We ran r²SCAN on V₄GaGe in P4/mmm and found that its cell volume per atom is 13.6 Å³/atom.
When rock-salt NaBr in Fm3̄m is calculated with PBEsol, the cell volume per atom is 26.1 Å³/atom. Experiment gives NaBr (Fm-3m) a volume of 26.65 Å³/atom (305 K, diffraction).
We ran PET-OMat-S (machine-learned potential) on MgNb₂B₆ in P6/mmm and found that its cell volume per atom is 9.3 Å³/atom.
We ran rigid-ion Morse (force field) on ordered Sr₀.₂Ca₀.₈O in C2/m and found that its cell volume per atom is 14.2 Å³/atom.
When ordered Cs₁.₅Rb₀.₅CuP in Pm is calculated with r²SCAN, the cell volume per atom is 32.2 Å³/atom.
We ran PBEsol on In₃NAs₂ in P3m1 (-2% biaxial strain in the (10-10) plane) and found that its cell volume per atom is 23.2 Å³/atom.
We ran r2SCAN+D3(BJ) on Pt2TeSSe2 in C2/m and found that its cell volume per atom is 22.1 Å³/atom.
When Mg₃La in P6₃/mmc is calculated with vdW-DF-cx, the cell volume per atom is 27.0 Å³/atom. Experiment gives Mg3La (Fm-3m) a volume of 26.16 Å³/atom (diffraction).
When ordered Sn₀.₅Ge₁.₅C in Cm (at 8 GPa) is calculated with LDA, the cell volume per atom is 14.7 Å³/atom.
We ran SCAN on YHfB₄ in P6/mmm (1 + 1 superlattice) and found that its cell volume per atom is 10.8 Å³/atom.
We ran r2SCAN+rVV10 on NbMo3Se2Te6 in P3m1 and found that its cell volume per atom is 24.8 Å³/atom.
We ran r2SCAN+SOC on ordered Mg₀.₂₅Cd₀.₇₅Te in Amm2 and found that its cell volume per atom is 34.9 Å³/atom.